## alpha-dilanthanum trisulfide
r²SCAN+rVV10 results
formation energy: -2.54 eV per atom
experimental value: formation enthalpy = -1184 kJ/mol, or -2.454 eV per atom

## Hf2IrPt5 (P-62m)
r2SCAN meta-GGA results
formation energy: -1.04 eV per atom

## La2RuRhGe2 (P-4m2)
r2SCAN meta-GGA results
formation energy: -0.86 eV per atom

## Cs2LiAlCl6 (Fm-3m)
r²SCAN+rVV10 results
formation energy: -2.17 eV per atom